CdAl2S4 in Pnma / r²SCAN / V/N 22.8 Å^3/atom [lab value: CdAl2S4 (I-4): volume 22.82 Å³/atom (diffraction)]
RaHfTe3 in Pnma / r²SCAN+rVV10 / V/N 35.1 Å^3/atom
GeSeS in Pmmn / r²SCAN / V/N 25.0 Å^3/atom
CsTi6O6N3 in P-31m / r²SCAN / V/N 13.8 Å^3/atom
Ba3Bi2Zn2Sc2O5 in I4/mmm / r²SCAN / V/N 19.7 Å^3/atom
Ti5Fe4Tl2 in Cmmm / r²SCAN / V/N 16.0 Å^3/atom
Tl2Mg4Cd2Te7 in I-4m2 / r²SCAN / V/N 34.4 Å^3/atom
Bi4Mn6O19 in I23 / SCAN / V/N 11.1 Å^3/atom
HfNi5 in P6/mmm / r²SCAN / V/N 12.3 Å^3/atom
Sc6Ni13Pt3Si7 in R3m / r²SCAN / V/N 13.3 Å^3/atom
Na3SnGe2P3 in Cm / r²SCAN / V/N 23.2 Å^3/atom
K8Sr8PbSn7HCl38F in P1 / r²SCAN / V/N 27.1 Å^3/atom
Ba5Sb2O2 in Amm2 / r²SCAN / V/N 33.5 Å^3/atom
GeSi11As in Cm / HSE06 / V/N 20.6 Å^3/atom
KBaBiWO6 in P21/m / r²SCAN / V/N 15.8 Å^3/atom
PdAuPbP2 in Cmcm / r²SCAN / V/N 20.5 Å^3/atom
Cs8(SH)4(SeH)3(OH) in Pm, spin polarization neglected / r²SCAN+rVV10 / V/N 25.7 Å^3/atom
Tl2Ni3CoS6 in P-3m1 / r²SCAN / V/N 18.2 Å^3/atom
LiLa2FeO6 in R-3 / HSE06+D3 / V/N 10.8 Å^3/atom
YAl3C3 in Pbca / r²SCAN / V/N 12.5 Å^3/atom
Zn6Al10B in R3m / r²SCAN / V/N 15.1 Å^3/atom
Ti6CoSi2 in P-62m / r²SCAN+rVV10 / V/N 15.1 Å^3/atom
Sc9Co3Sn4 in Pm-3m / r²SCAN / V/N 20.2 Å^3/atom
CuGaTeS in Cc / r²SCAN / V/N 22.6 Å^3/atom
HoNi4Sn in F-43m / r²SCAN / V/N 14.1 Å^3/atom
Ra3Hf8N12 in P-3m1 / r²SCAN / V/N 15.0 Å^3/atom
SmOI in P4/nmm / r²SCAN / V/N 25.8 Å^3/atom
ReC in Pm-3m / r²SCAN / V/N 11.6 Å^3/atom
HfPd in Pnma / r²SCAN / V/N 18.5 Å^3/atom
Ni11Ru11Al20Te2 in P-4m2 / r²SCAN / V/N 13.6 Å^3/atom
Ta3WNi2N in Fd-3m / PBEsol / V/N 13.2 Å^3/atom
K8Sr8PbSn7HBr2Cl36F in P1 / r²SCAN / V/N 27.4 Å^3/atom